Computed values

vdW-DF-C09 gives AgCaGe in P$\bar{6}$2m (+1.5% biaxial strain in the (0001) plane) a V/N of 21.2 Å³/atom.

r²SCAN gives NaTl-type GaLi a V/N of 14.9 Å³/atom. When GaLi (Fd-3m) is measured, the volume is 14.54 Å³/atom (diffraction).

PBEsol gives AlIn$_4$N$_8$Y$_3$ in C222 (+4.5% uniaxial strain along [100]) a V/N of 13.1 Å³/atom.

PBE+D3(BJ) gives ordered AlSe$_{0.75}$S$_{0.25}$ in P3m1 a V/N of 23.7 Å³/atom.

PBEsol gives CNNbV in P3m1 (+3% biaxial strain in the (0001) plane) a V/N of 10.1 Å³/atom.

revTPSS gives RhTi in P4/mmm a V/N of 14.5 Å³/atom. Experimentally, it has a volume of 14.60 Å³/atom (diffraction).

PBEsol gives NO$_2$SrTa in Pmc2$_1$ a V/N of 13.1 Å³/atom.

PET-MAD-S 1.6 (machine-learned potential) predicts that AlGa$_2$N$_2$Sb in P3m1 has a V/N of 16.1 Å³/atom.

MACE-MPA-0 (machine-learned potential) predicts that Ge$_2$PbSi in P3m1 has a V/N of 26.6 Å³/atom.

PBE predicts that Ge$_3$PbSi$_2$ in F222 has a V/N of 25.3 Å³/atom.

MACE-MPA-0 (machine-learned potential) predicts that PbSnHf2O6 in P4/mmm has a V/N of 14.3 Å³/atom.

PW91 predicts that AsIn$_3$PSb in Pm has a V/N of 30.9 Å³/atom.

PET-OMAD-S (machine-learned potential) predicts that ordered SnS$_{0.5}$Se$_{0.5}$ in R$\bar{3}$m has a V/N of 24.9 Å³/atom.

CHGNet 0.3.0+D3(BJ) (machine-learned potential) predicts that SnCdO2 in P4mm (at 4.5 GPa) has a V/N of 14.2 Å³/atom.

GFN1-xTB (tight binding) predicts that Al4PAs3 in R3m (-1.5% biaxial strain in the (0001) plane) has a V/N of 21.1 Å³/atom.

PBEsol gives Ga3N2As in Imm2 a V/N of 14.4 Å³/atom.

r²SCAN predicts that GaInO$_3$ in R32 (-1.5% uniaxial strain along [0001]) has a V/N of 11.1 Å³/atom. Experimentally, unstrained GaInO3 (P63/mmc) has a volume of 11.42 Å³/atom (diffraction).

PET-MAD-S 1.6 (machine-learned potential) predicts that O$_8$Rb$_3$Ta in I$\bar{4}$2m (-1.2% uniaxial strain along [100]) has a V/N of 16.6 Å³/atom. Experiment gives unstrained O8Rb3Ta (I-42m) a volume of 16.76 Å³/atom (diffraction).

SevenNet-l3i5 (machine-learned potential) predicts that Co$_6$FeRuSi$_8$ in R3 has a V/N of 11.2 Å³/atom.

PBE predicts that TiGe in P63/mmc has a V/N of 21.7 Å³/atom.

MACE-MPA-0 (machine-learned potential) gives AlAs$_2$Ga$_5$P$_4$ in Cm a V/N of 21.7 Å³/atom.

PBE+D3(BJ) predicts that Mo$_2$O$_{11}$Ta$_2$ in R$\bar{3}$m (+2.25% uniaxial strain along [11-20]) has a V/N of 15.7 Å³/atom.

PET-OMat-S (machine-learned potential) gives Ba2MgIrO6 in Fm-3m (at 10 GPa) (remark: not the ground state) a V/N of 12.7 Å³/atom.

PBEsol gives Mg2ZnO3 in Immm (+3% biaxial strain in the (001) plane) a V/N of 9.9 Å³/atom.

PBE+D3(BJ) predicts that 1T-HfSe$_2$ in P$\bar{3}$m1 has a V/N of 24.3 Å³/atom.

r²SCAN gives cubic CsI a V/N of 49.1 Å³/atom. Measurements on CsI (Pm-3m) find a volume of 47.62 Å³/atom (diffraction).

PBEsol predicts that AgBiCuSn in P3m1 has a V/N of 21.7 Å³/atom.

PBE+D3(BJ) gives ordered W$_{0.25}$Mo$_{0.75}$S$_2$ in Pmm2 a V/N of 17.3 Å³/atom.

WC gives Cs2SnI6 in Fm-3m a V/N of 42.9 Å³/atom. In the lab, Cs2SnI6 (Fm-3m) shows a volume of 43.67 Å³/atom (293 K, diffraction).

MEAM (force field) gives FeMnNi$_2$ in Pmmm a V/N of 11.6 Å³/atom.

r2SCAN+SOC gives tetragonal BaTiO3 in P4mm (-1% biaxial strain in the (100) plane) a V/N of 12.8 Å³/atom. Experiment gives unstrained BaTiO3 (P4mm) a volume of 12.86 Å³/atom (diffraction).

rev-vdW-DF2 gives ZnGe2HfO5 in P3m1 a V/N of 15.1 Å³/atom.